When P₈S₁₉ (R3, No. 146) is calculated with r2SCAN+D4, the average volume per atom is 30.8 Å3/atom.
We ran r2SCAN+rVV10 on RuCaSi (P4/nmm, No. 129) and found that its density is 4.74 g/cm^3, its energy above the lowest-energy combination of other phases is -60 meV per atom, its energy of cohesion is 5.28 eV atom⁻¹ and its DOS at the Fermi level is 0.34 per eV per atom.
We ran r²SCAN on Ta3NbO6 (R-3) and found that its density is 8.95 g/cm^3 and its energy of cohesion is 7.29 eV atom⁻¹.
When FeNbB (P6̄2m, No. 189) is calculated with r²SCAN, the largest atom-resolved magnetic moment is 1.82 μ_B, the μ_0M_s is 0.13 T, the absolute value of the spin polarization at EF is 28 % and the energy of the lowest non-ferromagnetic order relative to the ferromagnetic state is -128 meV per magnetic atom.
We ran r²SCAN on NiMnY (P6₃/mmc, No. 194) and found that its formation energy from the elements is -0.17 eV atom⁻¹.
When RuAlBa₂O₆ (P4/mmm, No. 123) is calculated with r²SCAN, the total magnetic moment per atom is 0.00 μ_B/atom.
When FeO₂ (I4̄, No. 82) is calculated with r2SCAN+U, the average volume per atom is 17.1 Å3/atom. In the lab, FeO2 (P1) shows a volume of 14.21 Å³/atom (diffraction).
When Mo₄H₃ (P3m1, No. 156) is calculated with r²SCAN, the formation energy from the elements is 0.11 eV atom⁻¹.